Relaxed structures from a DFT study of interstitial P in Bi2Se3 (R-3m)

They can include metastable forms and reference structures, such as a clean host or a free molecule. Learned potentials proposed many of the starting structures, and made any amorphous part.

A periodic cell (Bi20PSe30, atomic moments summing to 0.6 μB), relaxed in r2SCAN+rVV10 with forces of up to 0.19 eV/Å left:
51
Lattice="-10.3616 3.5894 0 -4.1447 -4.7858 -9.76 -6.217 -5.9823 9.76" pbc="T T T"
Se -14.505 -1.205 -9.684
Bi -12.375 -2.388 -7.775
Bi -8.276 -2.369 -7.759
Se -6.18 -3.566 -6.252
Se -12.374 0.056 -6.261
Se -14.5 -3.552 -6.244
Se -10.325 -3.536 -6.229
P -16.559 -3.6 -4.326
Se -12.445 -4.786 -3.478
Se -8.319 -4.619 -3.5
Se -10.374 -1.153 -3.505
Se -6.203 -1.141 -3.501
Se -14.457 -1.023 -3.471
Bi -10.323 -5.953 -1.955
Bi -6.201 -5.812 -2.041
Bi -12.439 -2.378 -1.936
Bi -8.297 -2.292 -1.937
Bi -4.133 -2.283 -1.903
Bi -10.389 1.175 -1.913
Bi -18.744 -6.068 -1.782
Bi -14.384 -6.085 -1.815
Se -14.523 -3.568 -0.079
Se -16.543 -7.158 0.037
Se -12.35 -7.209 -0.01
Se -8.272 -7.15 -0.024
Se -10.348 -3.532 -0.043
Se -6.239 -3.45 0.008
Se -12.453 0.028 0.003
Se -8.281 0.101 -0.01
Se -4.121 0.086 0.042
Bi -12.432 -4.776 1.832
Bi -14.552 -1.179 1.828
Bi -16.559 -4.756 1.919
Bi -8.286 -4.763 1.913
Bi -10.339 -1.173 1.877
Bi -6.256 -1.184 1.913
Bi -2.084 -1.163 1.919
Bi -10.307 -8.346 1.958
Se -12.445 -2.4 3.313
Se -4.19 -2.373 3.436
Se -14.467 -5.89 3.473
Se -10.363 -5.911 3.46
Se -6.214 -5.926 3.463
Se -8.305 -2.368 3.48
Se -12.426 -0.901 6.156
Se -8.273 -7.159 6.263
Se -14.557 -3.613 6.329
Se -10.282 -3.641 6.314
Se -6.162 -3.596 6.292
Bi -12.421 -4.763 7.849
Bi -8.24 -4.807 7.844

A periodic cell (Bi20PSe30, charge -1), relaxed in r2SCAN+rVV10 with forces of up to 0.15 eV/Å left:
51
Lattice="-10.3616 3.5894 0 -4.1447 -4.7858 -9.76 -6.217 -5.9823 9.76" pbc="T T T"
Se -4.195 -4.826 -9.651
Bi -12.389 -2.371 -7.866
Bi -8.332 -2.443 -7.763
Se -14.478 -3.515 -6.369
Se -10.392 -3.588 -6.224
Se -6.253 -3.646 -6.226
Se -12.384 -0.023 -6.22
Se -15.495 -5.284 -4.053
P -17.454 -4.34 -3.622
Se -14.547 -1.269 -3.482
Se -10.392 -1.197 -3.457
Se -6.262 -1.225 -3.47
Se -12.292 -4.88 -3.364
Se -8.363 -4.717 -3.432
Bi -18.722 -5.967 -1.941
Bi -6.328 -5.994 -1.942
Bi -4.201 -2.45 -1.923
Bi -12.469 -2.426 -1.9
Bi -8.334 -2.363 -1.89
Bi -10.362 1.189 -1.922
Bi -14.348 -6.122 -1.776
Bi -10.32 -6.03 -1.831
Se -16.548 -7.171 -0.013
Se -14.535 -3.633 -0.032
Se -10.38 -3.6 0.032
Se -12.466 -0.02 -0.025
Se -8.332 0.044 0.011
Se -4.228 -0.029 0.021
Se -12.334 -7.316 0.086
Se -8.273 -7.213 0.135
Se -6.297 -3.541 0.066
Bi -12.486 -4.84 1.911
Bi -14.563 -1.221 1.874
Bi -10.369 -1.206 1.918
Bi -6.254 -1.238 1.925
Bi -2.078 -1.19 1.879
Bi -10.37 -8.412 2.028
Bi -16.595 -4.799 1.975
Bi -8.328 -4.813 1.977
Se -12.499 -2.445 3.393
Se -4.215 -2.429 3.438
Se -14.498 -6.008 3.52
Se -10.406 -5.974 3.529
Se -6.216 -5.978 3.513
Se -8.361 -2.387 3.518
Se -8.338 -7.244 6.297
Se -14.509 -3.575 6.26
Se -6.347 -3.636 6.347
Se -10.303 -3.714 6.376
Bi -8.309 -4.899 7.91
Bi -12.454 -4.798 7.854

A periodic cell (Bi20PSe30, charge +3), relaxed in r2SCAN+rVV10 with forces of up to 0.31 eV/Å left:
51
Lattice="-10.3616 3.5894 0 -4.1447 -4.7858 -9.76 -6.217 -5.9823 9.76" pbc="T T T"
Bi -12.424 -2.406 -7.769
Bi -8.262 -2.382 -7.757
Se -14.51 -3.714 -6.347
Se -10.372 -3.553 -6.23
Se -6.207 -3.637 -6.217
Se -12.423 -0.033 -6.211
Se -8.31 -4.848 -3.507
Se -10.397 -1.267 -3.515
Se -14.545 -1.187 -3.489
Se -6.287 -1.214 -3.516
Se -12.584 -4.942 -3.436
Se -16.504 -4.813 -3.356
Bi -10.347 -6.074 -1.95
Bi -8.358 -2.452 -1.992
Bi -4.229 -2.374 -1.98
Bi -10.415 1.171 -2.002
Bi -18.614 -6.062 -1.924
Bi -6.228 -5.948 -1.894
Bi -12.499 -2.362 -1.943
Bi -14.544 -5.939 -1.56
Se -10.395 -3.66 -0.064
Se -12.512 -0.047 -0.082
Se -8.227 0.035 -0.106
Se -10.385 3.548 -0.072
Se -8.316 -7.171 0.012
Se -16.62 -7.242 0.069
Se -12.398 -7.219 0.071
Se -14.501 -3.551 0.064
Se -6.23 -3.607 0.09
Se -4.217 -0.021 0.098
Bi -10.437 -1.194 1.589
Bi -8.371 -4.958 1.874
Bi -12.413 -4.847 1.94
Bi -6.108 -1.07 1.892
Bi -10.359 -8.451 1.989
Bi -16.575 -4.812 2.016
Bi -2.082 -1.199 1.986
Bi -14.632 -1.117 1.963
Se -8.483 -2.387 3.436
Se -12.269 -2.346 3.401
Se -10.384 -6.063 3.51
Se -14.493 -5.953 3.536
Se -6.27 -5.983 3.51
Se -4.159 -2.341 3.526
P -10.116 -1.603 4.891
Se -6.188 -3.683 6.247
Se -14.518 -3.619 6.241
Se -8.335 -7.178 6.257
Se -10.32 -3.455 6.312
Bi -12.569 -4.845 7.845
Bi -8.139 -4.832 7.838

A periodic cell (Bi20PSe30, charge +1), relaxed in r2SCAN+rVV10 with forces of up to 0.17 eV/Å left:
51
Lattice="-10.3616 3.5894 0 -4.1447 -4.7858 -9.76 -6.217 -5.9823 9.76" pbc="T T T"
Bi -12.571 -2.334 -7.918
Bi -8.232 -2.233 -7.741
Se -14.599 -3.551 -6.333
Se -6.133 -3.565 -6.331
Se -12.411 0.019 -6.282
Se -11.137 -3.899 -6.02
P -9.331 -2.836 -5.258
Se -10.268 -1.322 -3.67
Se -16.562 -4.805 -3.517
Se -8.286 -4.829 -3.456
Se -14.516 -1.23 -3.509
Se -6.2 -1.192 -3.491
Se -12.508 -4.929 -3.351
Bi -18.651 -5.971 -1.966
Bi -6.213 -6.045 -1.997
Bi -4.123 -2.381 -1.956
Bi -10.365 1.302 -1.993
Bi -10.366 -6.053 -1.851
Bi -14.577 -6.037 -1.852
Bi -12.506 -2.474 -1.93
Bi -8.225 -2.417 -1.889
Se -10.407 3.528 -0.123
Se -12.421 -7.193 0.022
Se -8.239 -7.216 -0.013
Se -14.43 -3.55 -0.019
Se -6.188 -3.562 0.001
Se -10.319 -3.547 -0.045
Se -12.419 -0.006 -0.04
Se -8.31 0.006 -0.038
Se -4.185 0.036 -0.026
Se -16.631 -7.197 0.052
Bi -6.236 -1.291 1.826
Bi -10.332 -8.33 1.911
Bi -16.587 -4.771 1.93
Bi -8.283 -4.811 1.907
Bi -12.36 -4.716 1.859
Bi -14.468 -1.194 1.945
Bi -10.364 -1.181 1.887
Bi -2.141 -1.199 1.868
Se -8.287 -2.438 3.426
Se -10.342 -5.986 3.474
Se -6.203 -5.956 3.472
Se -14.397 -5.811 3.451
Se -12.398 -2.376 3.475
Se -4.159 -2.356 3.469
Se -8.293 -7.151 6.227
Se -14.511 -3.567 6.242
Se -10.404 -3.569 6.257
Se -6.227 -3.581 6.254
Bi -12.447 -4.793 7.836
Bi -8.335 -4.752 7.759

A periodic cell (Bi20PSe30, charge +1), relaxed in r2SCAN+rVV10 with forces of up to 0.18 eV/Å left:
51
Lattice="-10.3616 3.5894 0 -4.1447 -4.7858 -9.76 -6.217 -5.9823 9.76" pbc="T T T"
Bi -12.407 -2.454 -7.796
Bi -8.3 -2.407 -7.812
Se -14.503 -3.595 -6.27
Se -6.219 -3.614 -6.284
Se -10.356 -3.611 -6.233
Se -12.46 0.01 -6.215
P -3.227 -1.887 -4.483
Se -16.577 -4.795 -3.479
Se -12.434 -4.809 -3.479
Se -8.285 -4.823 -3.462
Se -14.579 -1.284 -3.455
Se -10.386 -1.243 -3.481
Se -6.378 -1.236 -3.441
Bi -14.518 -5.991 -1.951
Bi -4.285 -2.448 -1.987
Bi -18.643 -5.993 -1.914
Bi -10.36 -5.967 -1.906
Bi -6.257 -6.038 -1.873
Bi -12.449 -2.411 -1.917
Bi -8.365 -2.446 -1.878
Bi -10.243 1.104 -1.852
Se -12.394 0.02 -0.058
Se -16.582 -7.193 0.008
Se -12.441 -7.208 0.028
Se -8.308 -7.215 0.018
Se -14.496 -3.657 0.049
Se -10.437 -3.59 0.035
Se -6.288 -3.61 0.027
Se -8.281 0.003 0.029
Se -4.116 -0.008 0.007
Se -10.342 3.575 0.002
Bi -10.393 -8.416 1.88
Bi -16.543 -4.77 1.916
Bi -8.267 -4.73 1.888
Bi -14.451 -1.162 1.851
Bi -10.372 -1.193 1.94
Bi -2.062 -1.209 1.907
Bi -12.457 -4.743 2.037
Bi -6.183 -1.214 1.994
Se -6.136 -5.886 3.355
Se -14.523 -5.967 3.516
Se -12.456 -2.365 3.516
Se -8.275 -2.386 3.498
Se -4.119 -2.407 3.49
Se -10.327 -6.062 3.568
Se -7.602 -6.85 6
Se -14.449 -3.628 6.309
Se -10.35 -3.622 6.28
Se -6.215 -3.55 6.318
Bi -12.398 -4.778 7.862
Bi -8.268 -4.685 7.923

A periodic cell (Bi20PSe30, atomic moments summing to 0.6 μB), relaxed in r2SCAN+rVV10:
51
Lattice="-10.3616 3.5894 0 -4.1447 -4.7858 -9.76 -6.217 -5.9823 9.76" pbc="T T T"
Se -4.158 -4.779 -9.748
Bi -8.278 -2.438 -7.85
Bi -12.442 -2.391 -7.824
Se -14.506 -3.563 -6.28
Se -10.364 -3.58 -6.29
Se -6.223 -3.58 -6.281
Se -12.452 0.038 -6.301
Se -14.603 -1.183 -3.553
Se -16.618 -4.793 -3.506
Se -12.432 -4.809 -3.519
Se -8.337 -4.763 -3.522
Se -10.374 -1.168 -3.519
Se -6.242 -1.186 -3.517
Bi -14.509 -5.967 -1.984
Bi -6.239 -5.967 -1.978
Bi -12.457 -2.392 -2.015
Bi -8.308 -2.373 -1.976
Bi -18.637 -5.948 -1.881
Bi -10.346 -5.929 -1.915
Bi -4.207 -2.454 -1.933
Bi -10.361 1.183 -1.913
Se -14.579 -3.559 -0.089
Se -10.512 -3.478 -0.102
Se -12.476 0.026 -0.062
Se -16.564 -7.187 -0.015
Se -12.461 -7.179 -0.037
Se -8.3 -7.163 0.024
Se -6.262 -3.588 -0.007
Se -8.261 0.017 -0.017
Se -4.111 -0.047 0.003
Bi -16.571 -4.905 1.845
Bi -12.506 -4.763 1.83
Bi -14.422 -1.14 1.829
Bi -10.385 -8.36 1.885
Bi -8.433 -4.682 1.886
Bi -6.225 -1.185 1.896
Bi -2.079 -1.177 1.939
Bi -10.382 -1.126 1.859
Se -14.501 -6.034 3.421
Se -10.522 -5.917 3.391
Se -12.39 -2.355 3.403
Se -8.376 -2.27 3.413
Se -4.164 -2.401 3.469
Se -15.885 -2.777 3.657
P -7.41 -5.356 4.226
Se -8.317 -7.23 6.324
Se -10.354 -3.599 6.262
Se -6.198 -3.553 6.333
Se -14.445 -3.626 6.39
Bi -8.306 -4.783 7.843
Bi -12.4 -4.825 7.851

A periodic cell (Bi20PSe30, atomic moments summing to 0.6 μB), relaxed in r2SCAN+rVV10 with forces of up to 0.26 eV/Å left:
51
Lattice="-10.3616 3.5894 0 -4.1447 -4.7858 -9.76 -6.217 -5.9823 9.76" pbc="T T T"
Bi -8.314 -2.432 -7.904
Bi -12.441 -2.414 -7.828
Se -10.355 -3.551 -6.271
Se -6.239 -3.57 -6.284
Se -12.455 0.006 -6.288
Se -14.462 -3.582 -6.246
Se -12.474 -4.795 -3.483
Se -8.313 -4.773 -3.483
Se -16.524 -4.63 -3.477
Se -14.537 -1.202 -3.492
Se -6.166 -1.281 -3.425
Se -10.461 -1.246 -3.423
Bi -18.633 -5.867 -2.138
Bi -14.531 -6.007 -1.909
Bi -10.393 -5.919 -1.907
Bi -6.243 -5.903 -1.89
Bi -12.499 -2.451 -1.918
Bi -8.33 -2.401 -1.914
Bi -4.13 -2.45 -1.913
Bi -10.5 1.079 -1.746
Se -16.613 -7.201 -0.053
Se -12.449 -7.137 -0.001
Se -8.344 -7.121 -0.006
Se -14.561 -3.6 0.019
Se -10.418 -3.513 -0.021
Se -6.231 -3.532 0.036
Se -4.07 -0.084 0.034
Se -8.293 -0.026 0.049
Se -10.371 3.569 0
Se -12.47 -0.052 0.09
Bi -16.659 -4.82 1.824
Bi -10.386 -8.409 1.937
Bi -12.468 -4.804 1.913
Bi -8.386 -4.817 1.883
Bi -14.584 -1.189 1.915
Bi -10.363 -1.246 2.037
Bi -6.248 -1.222 2.022
Bi -2.038 -1.218 1.975
Se -14.562 -6.032 3.337
Se -6.352 -5.982 3.393
Se -10.409 -5.996 3.478
Se -8.3 -2.409 3.536
Se -4.154 -2.416 3.515
Se -12.541 -2.383 3.605
P -14.513 -2.51 5.365
Se -14.5 -4.527 6.223
Se -8.254 -7.198 6.313
Se -10.393 -3.626 6.319
Se -6.281 -3.462 6.271
Bi -8.272 -4.797 7.837
Bi -12.331 -4.934 7.998

A periodic cell (Bi20PSe30, charge -1), relaxed in r2SCAN+rVV10 with forces of up to 0.13 eV/Å left:
51
Lattice="-10.3616 3.5894 0 -4.1447 -4.7858 -9.76 -6.217 -5.9823 9.76" pbc="T T T"
Se -4.23 -4.762 -9.735
Bi -12.44 -2.329 -7.888
Bi -8.242 -2.314 -7.868
Se -10.332 -3.455 -6.374
Se -14.577 -3.569 -6.321
Se -6.248 -3.537 -6.224
Se -12.472 -0.006 -6.22
Se -11.32 -5.194 -4.044
P -13.302 -4.29 -3.627
Se -10.4 -1.218 -3.476
Se -16.704 -4.776 -3.416
Se -8.143 -4.831 -3.357
Se -14.576 -1.079 -3.422
Se -6.246 -1.147 -3.449
Bi -14.574 -5.921 -1.95
Bi -12.545 -2.363 -1.932
Bi -8.324 -2.376 -1.897
Bi -4.186 -2.316 -1.88
Bi -10.418 1.189 -1.918
Bi -10.205 -6.071 -1.764
Bi -18.67 -6.045 -1.848
Bi -6.174 -5.974 -1.82
Se -12.399 -7.119 -0.01
Se -10.385 -3.585 -0.017
Se -6.233 -3.552 0.044
Se -8.319 0.032 -0.018
Se -4.187 0.097 0.013
Se -8.186 -7.26 0.095
Se -16.627 -7.164 0.11
Se -14.488 -3.575 0.14
Se -12.512 0.094 0.072
Bi -8.339 -4.787 1.927
Bi -10.413 -1.169 1.886
Bi -6.225 -1.15 1.926
Bi -2.108 -1.187 1.928
Bi -10.403 -8.374 1.999
Bi -16.588 -4.775 2.039
Bi -12.449 -4.748 1.982
Bi -14.54 -1.172 1.985
Se -8.349 -2.388 3.41
Se -14.456 -5.956 3.547
Se -10.355 -5.96 3.528
Se -6.256 -5.926 3.537
Se -12.427 -2.339 3.521
Se -4.213 -2.332 3.523
Se -8.336 -7.158 6.299
Se -14.557 -3.604 6.299
Se -10.367 -3.531 6.259
Se -6.159 -3.656 6.378
Bi -12.436 -4.74 7.843
Bi -8.309 -4.743 7.856

A periodic cell (Bi20PSe30, charge -1), relaxed in r2SCAN+rVV10 with forces of up to 0.11 eV/Å left:
51
Lattice="-10.3616 3.5894 0 -4.1447 -4.7858 -9.76 -6.217 -5.9823 9.76" pbc="T T T"
Bi -12.367 -2.478 -7.869
Bi -8.226 -2.412 -7.86
Se -14.438 -3.617 -6.297
Se -10.304 -3.644 -6.307
Se -6.149 -3.567 -6.28
Se -12.337 -0.123 -6.335
Se -16.507 -4.846 -3.531
Se -12.414 -4.814 -3.525
Se -8.315 -4.813 -3.547
Se -10.31 -1.253 -3.538
Se -14.439 -1.191 -3.543
Se -6.22 -1.314 -3.401
Bi -18.589 -6.011 -1.989
Bi -10.318 -6.017 -1.98
Bi -6.179 -5.991 -2.039
Bi -12.366 -2.398 -1.999
Bi -14.427 -5.975 -1.91
Bi -8.303 -2.465 -1.9
Bi -4.111 -2.447 -1.889
Bi -10.299 1.184 -1.928
Se -8.272 -7.198 -0.138
Se -6.135 -3.596 -0.121
Se -14.587 -3.503 -0.088
Se -10.254 3.485 -0.071
Se -16.536 -7.215 -0.034
Se -12.379 -7.184 0.029
Se -10.364 -3.649 0.007
Se -8.222 -0.099 -0.015
Se -12.323 -0.018 -0.031
Se -4.086 -0.034 0.021
Bi -16.589 -4.794 1.829
Bi -12.563 -4.699 1.771
Bi -14.459 -1.133 1.848
Bi -10.228 -8.418 1.927
Bi -8.192 -4.851 1.925
Bi -10.312 -1.244 1.898
Bi -6.19 -1.245 1.919
Bi -1.992 -1.19 1.92
Se -6.063 -5.984 3.41
Se -14.614 -5.943 3.365
Se -12.467 -2.32 3.381
Se -8.26 -2.459 3.494
Se -4.068 -2.379 3.461
P -9.456 -6.486 3.601
Se -11.394 -5.514 4.048
Se -14.406 -3.65 6.236
Se -6.196 -3.642 6.243
Se -8.185 -7.192 6.318
Se -10.27 -3.584 6.371
Bi -12.398 -4.829 7.837
Bi -8.206 -4.814 7.887

A periodic cell (Bi20PSe30, charge +1), relaxed in r2SCAN+rVV10 with forces of up to 0.11 eV/Å left:
51
Lattice="-10.3616 3.5894 0 -4.1447 -4.7858 -9.76 -6.217 -5.9823 9.76" pbc="T T T"
Bi -12.493 -2.524 -7.879
Bi -8.343 -2.465 -7.827
Se -14.533 -3.616 -6.269
Se -10.406 -3.649 -6.279
Se -6.242 -3.624 -6.285
Se -12.582 -0.212 -6.283
Se -8.381 -4.858 -3.513
Se -16.645 -4.83 -3.522
Se -12.47 -4.802 -3.468
Se -14.579 -1.269 -3.484
Se -10.412 -1.25 -3.529
Se -6.267 -1.268 -3.518
Bi -6.313 -6.052 -1.965
Bi -14.575 -5.971 -1.969
Bi -4.298 -2.5 -1.955
Bi -8.358 -2.446 -2.013
Bi -10.257 1.13 -1.986
Bi -18.68 -5.971 -1.855
Bi -12.491 -2.421 -1.915
Bi -10.414 -5.927 -1.83
Se -6.141 -3.549 -0.153
Se -12.379 0.009 -0.051
Se -8.323 -0.048 -0.122
Se -12.507 -7.255 -0.012
Se -16.607 -7.219 -0.003
Se -8.314 -7.198 0.036
Se -14.64 -3.604 -0.016
Se -4.137 -0.052 0.027
Se -10.386 -3.573 0.07
Bi -14.396 -1.158 1.724
Bi -10.447 -8.445 1.88
Bi -12.6 -4.756 1.883
Bi -10.341 -1.225 1.941
Bi -6.191 -1.236 1.925
Bi -2.037 -1.193 1.875
Bi -16.737 -4.973 2.077
Bi -8.527 -4.848 2.131
Se -12.417 -2.37 3.406
Se -4.085 -2.371 3.376
Se -14.555 -6.02 3.518
Se -10.625 -5.964 3.481
Se -8.294 -2.41 3.531
P -7.217 -6.573 3.848
Se -5.412 -5.332 4.085
Se -8.054 -7.055 5.95
Se -14.409 -3.656 6.335
Se -10.39 -3.58 6.259
Se -6.27 -3.461 6.409
Bi -8.333 -4.689 7.824
Bi -12.411 -4.839 7.869
Se -6.222 -5.977 9.725

A periodic cell (Bi38PSe57, charge -1), relaxed in r2SCAN+rVV10:
96
Lattice="-4.1447 9.5717 -9.76 -14.5063 3.5894 0 -4.1447 11.9646 9.76" pbc="T T T"
Se -18.618 13.163 -9.73
Bi -16.571 11.934 -7.817
Bi -12.429 11.923 -7.822
Bi -8.27 11.97 -7.831
Se -4.121 7.138 -6.277
Se -14.496 10.739 -6.271
Se -10.318 10.787 -6.266
Se -6.207 10.753 -6.278
Se -16.593 14.336 -6.279
Se -12.441 14.324 -6.291
Se -8.315 14.366 -6.283
Se -10.359 5.948 -3.465
Se -6.218 5.945 -3.488
Se -12.46 9.564 -3.455
Se -8.302 9.561 -3.477
Se -14.547 13.165 -3.462
Se -10.398 13.162 -3.492
Se -6.229 13.153 -3.453
Se -16.621 16.742 -3.454
Se -12.476 16.768 -3.475
Se -16.564 9.595 -3.441
Se -4.158 9.571 -3.447
Se -8.258 16.751 -3.448
Bi -12.403 4.774 -1.869
Bi -8.268 4.751 -1.945
Bi -4.128 4.789 -1.925
Bi -14.52 8.393 -1.859
Bi -10.37 8.364 -1.947
Bi -6.225 8.353 -1.926
Bi -16.597 11.984 -1.884
Bi -12.452 11.981 -1.934
Bi -8.312 11.967 -1.931
Bi -18.66 15.548 -1.88
Bi -6.205 15.531 -1.895
Bi -14.504 15.567 -1.926
Bi -10.355 15.551 -1.94
Bi -16.554 19.122 -1.908
Bi -12.398 19.141 -1.905
Bi -8.267 19.118 -1.859
Se -4.181 7.088 -0.059
Se -8.376 14.372 -0.062
Se -6.213 3.519 -0.024
Se -10.336 3.573 0.034
Se -2.071 3.603 0.026
Se -8.316 7.138 -0.019
Se -12.426 7.171 0.021
Se -10.405 10.743 -0.025
Se -6.29 10.727 -0.034
Se -14.527 10.819 0.046
Se -16.625 14.374 0.043
Se -12.471 14.366 -0.038
Se -10.274 17.942 0
Se -14.363 18.006 -0.049
Se -20.688 21.495 0.046
Se -12.367 21.566 0.002
Se -18.655 17.906 0.052
Se -16.505 21.487 0.055
Bi -16.363 16.864 1.788
Bi -6.257 5.911 1.876
Bi -14.522 5.98 1.933
Bi -10.386 5.952 1.937
Bi -8.382 9.518 1.884
Bi -16.624 9.607 1.947
Bi -12.481 9.569 1.937
Bi -10.43 13.143 1.878
Bi -14.557 13.184 1.941
Bi -12.327 16.748 1.91
Bi -10.337 20.318 1.937
Bi -14.425 20.386 1.93
Bi -4.299 9.541 1.977
Bi -6.302 13.085 1.967
Bi -8.24 16.695 1.951
Bi -18.611 20.297 1.951
Se -6.332 8.243 3.428
Se -8.434 11.915 3.423
Se -14.351 15.624 3.421
Se -16.439 19.208 3.433
Se -14.542 8.386 3.478
Se -10.41 8.354 3.478
Se -16.621 12.003 3.496
Se -12.467 11.964 3.467
Se -10.318 15.501 3.477
Se -6.17 15.499 3.508
Se -12.368 19.121 3.488
P -5.014 11.481 3.657
Se -17.571 15.996 4.04
Se -14.49 10.745 6.33
Se -10.357 10.723 6.296
Se -6.168 10.762 6.311
Se -12.427 14.311 6.301
Se -8.26 14.297 6.279
Se -16.467 14.276 6.427
Se -18.632 18.014 6.377
Bi -10.321 13.132 7.81
Bi -14.442 13.102 7.934
Bi -6.206 13.156 7.869

A periodic cell (Bi38PSe57, charge +3), relaxed in r2SCAN+rVV10 with forces of up to 0.13 eV/Å left:
96
Lattice="-4.1447 9.5717 -9.76 -14.5063 3.5894 0 -4.1447 11.9646 9.76" pbc="T T T"
Se -18.645 13.204 -9.697
Bi -6.213 8.383 -7.78
Bi -8.305 11.892 -7.819
Bi -16.561 11.982 -7.77
Bi -12.454 11.955 -7.819
Se -4.128 7.186 -6.254
Se -10.374 10.756 -6.272
Se -8.298 14.292 -6.304
Se -16.552 14.393 -6.255
Se -12.42 14.367 -6.301
Se -14.486 10.762 -6.244
Se -6.211 10.768 -6.25
Se -10.362 6 -3.451
Se -6.241 5.976 -3.492
Se -16.57 9.559 -3.491
Se -12.435 9.57 -3.451
Se -8.326 9.605 -3.484
Se -4.145 9.568 -3.517
Se -14.485 13.158 -3.492
Se -10.435 13.196 -3.459
Se -6.204 13.212 -3.479
Se -16.561 16.799 -3.513
Se -12.446 16.78 -3.479
Se -8.281 16.806 -3.406
Bi -4.148 4.797 -1.978
Bi -6.244 8.381 -1.989
Bi -16.592 11.946 -1.975
Bi -12.508 11.947 -1.952
Bi -8.306 12.037 -1.988
Bi -18.632 15.559 -2.018
Bi -14.518 15.612 -1.993
Bi -12.412 4.846 -1.876
Bi -8.29 4.806 -1.902
Bi -14.5 8.385 -1.902
Bi -10.338 8.382 -1.905
Bi -10.478 15.541 -1.879
Bi -16.51 19.188 -1.91
Bi -12.416 19.179 -1.873
Bi -20.524 19.128 -1.816
Bi -8.237 19.272 -1.668
Se -4.156 7.164 -0.076
Se -6.273 10.82 -0.078
Se -10.354 3.615 0.036
Se -6.202 3.609 0.031
Se -2.087 3.623 0.04
Se -12.441 7.22 0.036
Se -8.267 7.211 0.013
Se -14.532 10.802 0.016
Se -16.548 14.383 -0.045
Se -12.463 14.375 0.027
Se -8.321 14.396 -0.022
Se -14.486 17.938 0.007
Se -10.367 17.93 0.028
Se -18.651 17.963 -0.042
Se -16.557 21.534 0.025
Se -12.429 21.514 0.017
Se -10.306 10.776 0.078
Se -20.698 21.543 0.055
Bi -4.178 9.695 1.512
Bi -6.214 5.85 1.862
Bi -10.366 6.008 1.92
Bi -16.662 9.463 1.857
Bi -12.502 9.6 1.934
Bi -8.44 9.662 1.853
Bi -6.244 13.201 1.909
Bi -14.381 13.255 1.867
Bi -14.515 20.342 1.934
Bi -14.501 6.013 2
Bi -10.316 13.23 1.965
Bi -16.538 16.767 1.953
Bi -12.404 16.828 1.983
Bi -8.273 16.767 1.96
Bi -18.635 20.347 1.975
Se -18.666 15.513 3.349
Se -16.823 11.975 3.442
Se -14.554 8.416 3.489
Se -10.385 8.428 3.453
Se -6.007 8.353 3.463
Se -12.443 12.03 3.457
Se -8.287 11.998 3.472
Se -6.202 15.546 3.489
Se -14.498 15.573 3.48
Se -10.349 15.59 3.517
Se -16.567 19.131 3.499
Se -12.435 19.175 3.52
P -4.168 8.898 4.739
Se -14.457 10.801 6.332
Se -10.329 10.804 6.294
Se -8.287 14.34 6.278
Se -12.424 14.376 6.317
Se -18.648 17.961 6.319
Se -6.178 10.806 6.4
Se -16.576 14.385 6.406
Bi -10.341 13.157 7.838
Bi -6.216 13.203 7.848
Bi -14.459 13.205 7.89

A periodic cell (Bi38PSe57, atomic moments summing to 0.7 μB), relaxed in r2SCAN+rVV10:
96
Lattice="-4.1447 9.5717 -9.76 -14.5063 3.5894 0 -4.1447 11.9646 9.76" pbc="T T T"
Bi -16.573 11.945 -7.821
Bi -12.431 11.921 -7.823
Bi -8.271 11.962 -7.839
Se -4.127 7.158 -6.28
Se -14.501 10.746 -6.275
Se -10.316 10.785 -6.268
Se -6.209 10.755 -6.283
Se -16.591 14.341 -6.277
Se -12.448 14.316 -6.283
Se -8.31 14.341 -6.291
Se -10.356 5.96 -3.473
Se -6.218 5.965 -3.487
Se -12.455 9.575 -3.461
Se -8.3 9.566 -3.484
Se -4.159 9.572 -3.454
Se -14.545 13.162 -3.471
Se -10.391 13.167 -3.485
Se -6.234 13.154 -3.463
Se -16.622 16.738 -3.466
Se -8.262 16.747 -3.458
Se -12.481 16.762 -3.488
Se -16.57 9.606 -3.445
Bi -8.271 4.759 -1.95
Bi -12.394 19.153 -1.967
Bi -12.392 4.789 -1.867
Bi -4.134 4.789 -1.941
Bi -14.508 8.415 -1.862
Bi -10.368 8.37 -1.949
Bi -6.234 8.372 -1.928
Bi -16.592 11.987 -1.899
Bi -12.446 11.987 -1.935
Bi -8.306 11.962 -1.93
Bi -6.208 15.54 -1.917
Bi -18.671 15.55 -1.897
Bi -14.517 15.557 -1.933
Bi -10.36 15.565 -1.944
Bi -16.572 19.125 -1.928
Bi -8.246 19.124 -1.878
Se -8.377 14.376 -0.055
Se -14.381 18.011 -0.067
Se -6.215 3.514 -0.035
Se -14.479 3.594 0.009
Se -10.337 3.582 0.03
Se -2.067 3.595 0.007
Se -4.177 7.121 -0.022
Se -12.424 7.181 0.02
Se -8.313 7.151 -0.012
Se -10.397 10.749 -0.012
Se -6.272 10.738 -0.017
Se -14.525 10.827 0.047
Se -12.481 14.372 -0.031
Se -18.661 17.921 0.039
Se -10.304 17.958 -0.024
Se -20.704 21.509 0.028
Se -16.505 21.489 0.043
Se -12.36 21.555 -0.04
Se -16.634 14.386 0.055
Bi -16.389 16.895 1.757
Bi -6.267 5.885 1.881
Bi -14.515 5.975 1.933
Bi -10.384 5.96 1.94
Bi -8.372 9.525 1.881
Bi -16.605 9.571 1.945
Bi -12.476 9.578 1.943
Bi -14.55 13.195 1.932
Bi -10.447 13.162 1.884
Bi -8.268 16.726 1.941
Bi -12.338 16.767 1.908
Bi -18.615 20.314 1.939
Bi -10.34 20.328 1.927
Bi -14.418 20.399 1.921
Bi -4.266 9.438 1.968
Bi -6.358 13.13 1.953
Se -6.316 8.215 3.436
Se -8.437 11.946 3.438
Se -14.395 15.645 3.408
Se -16.441 19.225 3.421
Se -14.53 8.373 3.485
Se -10.398 8.366 3.477
Se -16.618 11.974 3.493
Se -12.474 11.977 3.475
Se -10.336 15.527 3.478
Se -6.19 15.521 3.493
Se -12.373 19.139 3.485
P -5.013 11.462 3.608
Se -17.625 15.981 4.066
Se -6.138 10.79 6.245
Se -10.366 10.727 6.273
Se -14.501 10.755 6.308
Se -12.43 14.325 6.288
Se -8.264 14.337 6.273
Se -16.458 14.284 6.423
Se -18.614 18.041 6.366
Bi -10.326 13.141 7.803
Bi -6.19 13.183 7.85
Bi -14.432 13.11 7.925
